Calculations on double perovskite La₂FeCrO₆ (P2₁/c) with r2SCAN+U yield a largest atomic magnetic moment of 3.93 μ_B, a magnetization of 0.00 T and a FM stabilisation energy against the most favourable competing order of -110 meV per magnetic atom.
With r²SCAN, we obtain for Sc6FeTe2 (P-62m) a largest atomic magnetic moment of 2.39 μ_B, a magnetization of 0.13 T, a magnitude of the spin polarisation P at the Fermi energy of 3 % and a FM stabilisation energy against the most favourable competing order of 15 meV per magnetic atom.
With r²SCAN, we obtain for double perovskite Sr₂GdRuO₆ a largest atomic magnetic moment of 6.82 μ_B, a magnetization of 0.00 T and a FM stabilisation energy against the most favourable competing order of -34 meV per magnetic atom.
Calculations on orthorhombic AlTi₂O₅ (Cmcm) with r²SCAN yield a largest atomic magnetic moment of 0.34 μ_B, a magnetization of 0.13 T and a FM stabilisation energy against the most favourable competing order of 5 meV per magnetic atom.
With r²SCAN, we obtain for rhombohedral Ca₂Ni₇ (R3̄m) (remark: the magnetic order is undecided) a largest atomic magnetic moment of 0.61 μ_B, a magnetization of 0.28 T, a magnitude of the spin polarisation P at the Fermi energy of 56 % and a FM stabilisation energy against the most favourable competing order of 4 meV per magnetic atom.
With r²SCAN, we obtain for rhombohedral Pu₂Ir₃Ge (R3̄m) (remark: the magnetic order is undecided) a largest atomic magnetic moment of 4.74 μ_B, a magnetization of 1.07 T and a magnitude of the spin polarisation P at the Fermi energy of 59 %.
Calculations on Co3InSn2 (P6/mmm) with r2SCAN+rVV10 yield a largest atomic magnetic moment of 1.18 μ_B, a magnetization of 0.00 T, a magnitude of the spin polarisation P at the Fermi energy of 0.00 % and a FM stabilisation energy against the most favourable competing order of -30 meV per magnetic atom.
Calculations on tetragonal ScHfZr₄Ge₄ (P4/m) with r²SCAN yield a largest atomic magnetic moment of 0.18 μ_B, a magnetization of 0.05 T and a magnitude of the spin polarisation P at the Fermi energy of 12 %.
With r2SCAN+U, we obtain for triclinic PdVO₃ (P1̄) (remark: the magnetic order is undecided) a largest atomic magnetic moment of 0.78 μ_B, a magnetization of 0.20 T and a FM stabilisation energy against the most favourable competing order of 0.0 meV per magnetic atom.
Calculations on tetragonal Ti₅Al₂Sn (I4/mmm) with r²SCAN yield a largest atomic magnetic moment of 0.43 μ_B, a magnetization of 0.00 T, a magnitude of the spin polarisation P at the Fermi energy of 0.00 % and a FM stabilisation energy against the most favourable competing order of -4 meV per magnetic atom.
When BaLa2MnS5 (I4/mcm) is measured, the ordered moment is 4.21 μB (for Mn, 7 K, powder neutron diffraction). With r²SCAN, we obtain for tetragonal BaLa₂MnS₅ (I4/mcm) a largest atomic magnetic moment of 4.00 μ_B, a magnetization of 0.00 T and a FM stabilisation energy against the most favourable competing order of -25 meV per magnetic atom.
With r²SCAN, we obtain for orthorhombic CaGdAlO₄ (Aem2) a largest atomic magnetic moment of 6.85 μ_B, a magnetization of 0.00 T and a FM stabilisation energy against the most favourable competing order of -1 meV per magnetic atom.
With r2SCAN+rVV10, we obtain for orthorhombic Fe₅Al₆ (Immm) a largest atomic magnetic moment of 2.46 μ_B, a magnetization of 0.00 T, a magnitude of the spin polarisation P at the Fermi energy of 0.00 % and a FM stabilisation energy against the most favourable competing order of -17 meV per magnetic atom.
Calculations on monoclinic YNiF₅ (C2/c) with r2SCAN+U yield a largest atomic magnetic moment of 1.75 μ_B, a magnetization of 0.00 T and a FM stabilisation energy against the most favourable competing order of -8 meV per magnetic atom.
Calculations on tetragonal Ti₂NbAl₅ (P4/mmm) with r²SCAN (remark: the magnetic order is undecided) yield a largest atomic magnetic moment of 0.29 μ_B, a magnetization of 0.03 T, a magnitude of the spin polarisation P at the Fermi energy of 11 % and a FM stabilisation energy against the most favourable competing order of 0.0 meV per magnetic atom.
Calculations on tetragonal Fe₃Co₄Al (P4/mmm) with r²SCAN yield a largest atomic magnetic moment of 3.07 μ_B, a magnetization of 1.91 T, a magnitude of the spin polarisation P at the Fermi energy of 75 % and a FM stabilisation energy against the most favourable competing order of 250 meV per magnetic atom.
With r²SCAN, we obtain for cubic Cu₆MnNbSe₈ (F4̄3m) a largest atomic magnetic moment of 2.91 μ_B, a magnetization of 0.00 T and a FM stabilisation energy against the most favourable competing order of -29 meV per magnetic atom.
Calculations on olivine-type Mn₂SiS₄ (Pnma) with HSEsol yield a largest atomic magnetic moment of 4.40 μ_B, a magnetization of 0.00 T and a FM stabilisation energy against the most favourable competing order of -48 meV per magnetic atom.
With r²SCAN, we obtain for G-phase Ta₆Fe₁₆Si₇ (Fm3̄m) a largest atomic magnetic moment of 2.29 μ_B, a magnetization of 0.00 T, a magnitude of the spin polarisation P at the Fermi energy of 0.00 % and a FM stabilisation energy against the most favourable competing order of -36 meV per magnetic atom.
Calculations on rhombohedral La₂MgMnO₆ (R3̄) with r²SCAN yield a largest atomic magnetic moment of 2.47 μ_B, a magnetization of 0.00 T and a FM stabilisation energy against the most favourable competing order of -6 meV per magnetic atom.
Calculations on CaCu5-type LaNi₅ with r²SCAN yield a largest atomic magnetic moment of 0.49 μ_B, a magnetization of 0.25 T, a magnitude of the spin polarisation P at the Fermi energy of 56 % and a FM stabilisation energy against the most favourable competing order of 25 meV per magnetic atom.
With r2SCAN+rVV10, we obtain for orthorhombic Ba₂In (Pnma) (remark: the magnetic order is undecided) a largest atomic magnetic moment of 0.09 μ_B, a magnetization of 0.03 T and a magnitude of the spin polarisation P at the Fermi energy of 12 %.
With r²SCAN, we obtain for rhombohedral VCo₂Ni (R3̄m) a largest atomic magnetic moment of 1.13 μ_B, a magnetization of 0.30 T and a magnitude of the spin polarisation P at the Fermi energy of 37 %.
With r²SCAN, we obtain for LiNi5 (C2/m) a largest atomic magnetic moment of 0.77 μ_B, a magnetization of 0.59 T, a magnitude of the spin polarisation P at the Fermi energy of 67 % and a FM stabilisation energy against the most favourable competing order of 49 meV per magnetic atom.
With r2SCAN+U, we obtain for monoclinic La₂MnTiO₆ (P2₁/c) a largest atomic magnetic moment of 4.18 μ_B, a magnetization of 0.00 T and a FM stabilisation energy against the most favourable competing order of -3 meV per magnetic atom.
Calculations on hexagonal ThMn₂Co₃ (P6/mmm) with OFR2 yield a largest atomic magnetic moment of 2.62 μ_B, a magnetization of 1.09 T, a magnitude of the spin polarisation P at the Fermi energy of 3 % and a FM stabilisation energy against the most favourable competing order of 44 meV per magnetic atom.
Calculations on orthorhombic In₂V₂O₇ (Pnma) with r2SCAN+U+rVV10 yield a largest atomic magnetic moment of 0.81 μ_B, a magnetization of 0.20 T and a FM stabilisation energy against the most favourable competing order of 3 meV per magnetic atom.
With r²SCAN, we obtain for tetragonal Co₂Si₃ (P4̄c2) a largest atomic magnetic moment of 0.51 μ_B, a magnetization of 0.19 T, a magnitude of the spin polarisation P at the Fermi energy of 19 % and a FM stabilisation energy against the most favourable competing order of 9 meV per magnetic atom.
With r²SCAN, we obtain for cubic Ti₆In₂H (Fm3̄m) a largest atomic magnetic moment of 0.66 μ_B, a magnetization of 0.00 T, a magnitude of the spin polarisation P at the Fermi energy of 0.00 % and a FM stabilisation energy against the most favourable competing order of -14 meV per magnetic atom.
Calculations on 1T-VSe₂ with r2SCAN+rVV10 (remark: the magnetic order is undecided) yield a largest atomic magnetic moment of 1.23 μ_B, a magnetization of 0.20 T, a magnitude of the spin polarisation P at the Fermi energy of 83 % and a FM stabilisation energy against the most favourable competing order of 3 meV per magnetic atom.
With r2SCAN+rVV10, we obtain for hexagonal V₅Ge₃ (P6₃/mcm) (remark: the magnetic order is undecided) a largest atomic magnetic moment of 1.41 μ_B, a magnetization of 0.16 T and a magnitude of the spin polarisation P at the Fermi energy of 18 %.
Calculations on monoclinic Li₄GaCr₃O₈ (P2/m) with r2SCAN+U yield a largest atomic magnetic moment of 2.43 μ_B, a magnetization of 0.00 T and a FM stabilisation energy against the most favourable competing order of -33 meV per magnetic atom.